{"compound": "Na2AuClBr2", "space_group": "P3m1", "method": "PET-MAD-S 1.6 (machine-learned potential)", "remark": "without LO-TO splitting", "top optical phonon [cm-1]": 209}
{"compound": "Au3Cu3Sn5Sb", "space_group": "#156", "method": "MACE-MPA-0 (machine-learned potential)", "remark": "without LO-TO splitting", "top optical phonon [cm-1]": 201}
{"compound": "α-CdIn2Se4", "system": "-1.2% uniaxial strain parallel to [100]", "method": "DFT (PBEsol)", "remark": "without LO-TO splitting", "top optical phonon [cm-1]": 211}
{"compound": "rock-salt BaSe", "space_group": "Fm-3m", "system": "+0.8% biaxial strain in the (001) plane", "method": "rev-vdW-DF2", "remark": "without LO-TO splitting", "top optical phonon [cm-1]": 112, "experiment": "unstrained BaSe (Fm-3m): highest zone-centre phonon 100 cm⁻¹ (infrared reflection TO mode)"}
{"compound": "GeSi2", "space_group": "P-3m1", "system": "+3.6% biaxial strain in the (0001) plane", "method": "DFT (r2SCAN)", "remark": "without LO-TO splitting", "top optical phonon [cm-1]": 488}
{"compound": "Sr2TiSnO6", "space_group": "P4/mmm", "system": "at 6 GPa", "method": "rigid-ion Morse (force field)", "remark": "without LO-TO splitting", "top optical phonon [cm-1]": 837}
{"compound": "ScTaP2", "space_group": "#164", "method": "PET-MAD-S 1.6 (machine-learned potential)", "remark": "without LO-TO splitting", "top optical phonon [cm-1]": 435}
{"compound": "TaIrCo2", "space_group": "#123", "method": "PET-OMat-S (machine-learned potential)", "remark": "without LO-TO splitting", "top optical phonon [cm-1]": 235}
{"compound": "ZrBeSi", "space_group": "#194", "system": "(11-20) plane strained biaxially by -3%, remaining dimensions unchanged", "method": "DFT (PBEsol)", "remark": "without LO-TO splitting", "top optical phonon [cm-1]": 743}
{"compound": "Na3Bi2PS6", "space_group": "P-3m1", "method": "MACE-MPA-0 (machine-learned potential)", "remark": "without LO-TO splitting", "top optical phonon [cm-1]": 318}
{"compound": "trigonal K2GeF6", "method": "DFT (PBEsol)", "remark": "without LO-TO splitting", "top optical phonon [cm-1]": 583, "experiment": "highest zone-centre phonon 630 cm⁻¹ (powder, Raman)"}
{"compound": "Mn2PI", "space_group": "P-6m2", "method": "PET-OMat-S (machine-learned potential)", "remark": "not the ground state; without LO-TO splitting", "top optical phonon [cm-1]": 269}
{"compound": "InGaSSe", "space_group": "P-6m2", "system": "-1.5% biaxial strain in the (0001) plane", "method": "PBE+D3(BJ)", "remark": "without LO-TO splitting", "top optical phonon [cm-1]": 327}
{"compound": "RbBr", "space_group": "#221", "system": "+6.75% [001]/[110] shear strain", "method": "DFT-LDA", "remark": "without LO-TO splitting", "top optical phonon [cm-1]": 110, "experiment": "RbBr (Fm-3m): highest zone-centre phonon 88 cm⁻¹ (film, far-infrared transmission)"}
{"compound": "Sb2Te3", "space_group": "#166", "system": "(0001) plane strained biaxially by -4.5%, remaining dimensions unchanged", "method": "PBE+D3(BJ)", "remark": "without LO-TO splitting", "top optical phonon [cm-1]": 184, "experiment": "unstrained Sb2Te3 (rhombohedral, R-3m): highest zone-centre phonon 165 cm⁻¹ (Raman spectroscopy)"}
{"compound": "CuPt-type In0.5Ga0.5P", "system": "(10-10) plane strained biaxially by -3.6%, remaining dimensions unchanged", "method": "PET-OMat-S+D3(BJ) (machine-learned potential)", "remark": "without LO-TO splitting", "top optical phonon [cm-1]": 394, "experiment": "unstrained In0.5Ga0.5P (alloy, F-43m): highest zone-centre phonon 372 cm⁻¹ (infrared transmission)"}